Calculated properties

With PBE, we obtain for wurtzite boron monophosphide (space group P6_3mc) a lattice parameter a of 3.198 Å, a c-axis length of 5.303 Å, a crystal density of 2.954 g cm⁻³ and an avg. NN distance rNN of 1.963 Å. In the lab, BP (zincblende, F-43m) shows a density of 2.94 g/cm³.

Calculations on ThCr2B6 (space group Immm) (-1% uniaxial strain along [001]) with r2SCAN yield a density of electronic states g(E) within roughly 0.2 eV on either side of the Fermi level of 0.316 states/eV per atom, a total energy per atom referenced to zero strain of 1.566 meV atom⁻¹ and a uniaxial stress (tension positive) of -5.314 GPa.

With HSE06@PBE, we obtain for an isolated sheet of bismuth trisulfide (+6% uniaxial strain along a shortest lattice vector) a computed minimum direct energy gap of 1.871 eV.

With HSE06@PBE, we obtain for Tl2As2SnS6 (space group P-3) (+1.2% biaxial strain in the (0001) plane) a computed band gap of 1.5 eV. As measured, unstrained Tl2As2SnS6 (P-3) has an optical gap of 1.68 eV (at an unstated temperature, by diffuse reflectance).

Calculations on trigonal CrMoN2 (space group P-3m1) (at 8 GPa) with r2SCAN (remark: doubtful) yield a density of electronic states g(E) within roughly 0.2 eV on either side of the Fermi level of 0.619 states/eV per atom and a Fermi velocity averaged over the Fermi surface of 4.709 10⁵ m/s.

With PBEsol, we obtain for rhombohedral lithium osmate (space group R-3c) (-3% biaxial strain in the (0001) plane) a volume per atom of 10 A^3/atom.

With r²SCAN+rVV10, we obtain for WMo3Se8 (space group Pmm2) (+1.5% biaxial strain in the (010) plane, other dimensions held) an avg. NN distance rNN of 2.542 Å, a distance from tungsten to the closest atom in its first coordination shell of 2.538 Å and a distance from W to its farthest first-shell neighbor of 2.545 Å.

Calculations on an isolated sheet of ZrSnSe4 (+6% biaxial strain in its plane) with PET-OMat-S+D3(BJ) (machine-learned potential) (remark: without LO-TO splitting) yield an ω_max(Γ) of 221 cm-1.

With PBE, we obtain for tetragonal ordered ZrGe0.5Si0.5O4 (space group I-4) (-3% biaxial strain in the (001) plane) a total energy per atom referenced to zero strain of 27.27 meV atom⁻¹ and a mean in-plane stress σ∥ (positive = tensile) of -14.29 GPa.

Calculations on trigonal ordered Cs0.5Li1.5S (space group P-3m1) with PBE yield an elastic constant C13 of 4.95 GPa, an elastic constant C33 of 8.94 GPa, an elastic constant C44 of 3.92 GPa, a polycrystalline Poisson's ratio ν (Hill average) of 0.312, an isotropic aggregate VP of 2.544 km s⁻¹ and a speed of sound (shear waves, polycrystal) of 1.330 km s⁻¹.

Calculations on monoclinic In3Al3PAs5 (space group Cm) with PBEsol yield a volume per atom of 25 A^3/atom.

Calculations on an isolated sheet of molybdic oxide (-1.6% biaxial strain in its plane) with HSE06 yield an E_vac − E_VBM of 9.5 eV.

Calculations on γ-cuprous bromide (space group F-43m) with optB86b-vdW yield a computed minimum direct energy gap of 0.458 eV. In experiments on CuBr (F-43m), the band gap is 2.91 eV (γ, 298 K, direct).

Calculations on orthorhombic ordered Na0.5Li0.5GaSe2 (space group C222_1) with PBE yield a hole effective mass mh* harmonically averaged over directions of 1.414 mₑ.

Calculations on In2GaAlS6 (space group P-6m2) with HSE06@PBE yield a computed minimum direct energy gap of 1.312 eV.

Calculations on PdIr3Ge2Si2 (space group Pm) with PBE yield a crystal density of 11.91 g cm⁻³, an avg. NN distance rNN of 2.450 Å, a lattice parameter a of 5.571 Å, a cell parameter along the b axis of 3.507 Å, a c-axis length of 6.309 Å and a cell angle beta (conventional cell) of 90.52 °.

With LDA, we obtain for cadmoselite (cadmium(II) selenide) (+0.75% shear strain between [11-20] and [1-100]) (remark: without LO-TO splitting) an ω_max(Γ) of 193 cm-1.

With LDA, we obtain for 3R-molybdenum(IV) sulfide (space group R3m) (-1% biaxial strain in the (0001) plane) a computed minimum direct energy gap of 1.890 eV.

With PBEsol, we obtain for FeNiHf2O6 (space group R3) (+3% biaxial strain in the (0001) plane) a volume per atom of 12 A^3/atom.

With PBEsol, we obtain for orthorhombic ZrAlB4 (space group Pmmm) (-1% biaxial strain in the (001) plane) a density of electronic states g(E) within roughly 0.2 eV on either side of the Fermi level of 0.148 states/eV per atom, a total energy per atom referenced to zero strain of 3.134 meV atom⁻¹ and a mean in-plane stress σ∥ (positive = tensile) of -5.355 GPa.

With rSCAN, we obtain for stishovite (SiO2) (space group P42/mnm) (at 4 GPa) a volume per atom of 8 A^3/atom. In experiments on SiO2 (P42/mnm) at ambient pressure, the volume is 7.77 Å³/atom (300 K, diffraction).

Calculations on LaSO (space group Cmce) (+0.75% uniaxial strain along [100]) with MACE-MPA-0 (machine-learned potential) yield a volume per atom of 20 A^3/atom. Experiment gives unstrained LaSO (Cmce) a volume of 19.43 Å³/atom (diffraction).

Calculations on SnGe7SSe7 (space group Pm) (+0.75% uniaxial strain along [001]) with optB88-vdW (remark: doubtful) yield a CBM effective mass of 0.31 mₑ.

With PBE, we obtain for an isolated sheet of ZrSnS2Se2 (+2% uniaxial strain along a shortest lattice vector, other dimensions held) a total energy per atom referenced to zero strain of 3.188 meV atom⁻¹ and a uniaxial membrane stress (negative in compression) of 1.201 N/m.

Calculations on tetragonal LiCu4PAs2 (space group P4/mmm) (at 8 GPa) with PBEsol yield a density of electronic states g(E) within roughly 0.2 eV on either side of the Fermi level of 0.340 states/eV per atom.

Calculations on trigonal ZrSiC2 (space group P3m1) with r2SCAN yield a computed band gap of 1.0 eV.

With PBE, we obtain for monoclinic In5AlP6 (space group Pm) (+2% biaxial strain in the (001) plane, other dimensions held) an avg. NN distance rNN of 2.540 Å, a distance from indium to the closest atom in its first coordination shell of 2.578 Å and a distance from In to its farthest first-shell neighbor of 2.664 Å.

With HSE06@PBE, we obtain for tetragonal ordered Sn0.1Si0.4Ge0.5 (space group I-4) a computed minimum direct energy gap of 1.758 eV.

With PBEsol+D3, we obtain for rhombohedral ordered Mg0.4Zn0.6O (space group R3m) (-2% uniaxial strain along [0001]) a hole effective mass mh* harmonically averaged over directions of 0.807 mₑ, a total energy per atom referenced to zero strain of 2.372 meV atom⁻¹ and a uniaxial stress (tension positive) of -3.192 GPa.

Calculations on LiPrTl2 (space group R-3m) (-3.6% biaxial strain in the (10-10) plane) with PBE yield a c-axis length of 12.51 Å, a crystal density of 9.014 g cm⁻³, an avg. NN distance rNN of 3.098 Å, a distance from lithium to the closest atom in its first coordination shell of 3.067 Å, a distance from Li to its farthest first-shell neighbor of 3.515 Å and a lattice strain Δd/d0 of the (10-10) planes of 4.145 %.

With EAM (force field), we obtain for tetragonal CoNi3 (space group I4/mmm) (+1% uniaxial strain along [001]) a total energy per atom referenced to zero strain of 0.479 meV atom⁻¹ and a uniaxial stress (tension positive) of 1.289 GPa.

With r2SCAN, we obtain for hexagonal niobium diboride (space group P6/mmm) (at 16 GPa) a volume per atom of 9 A^3/atom.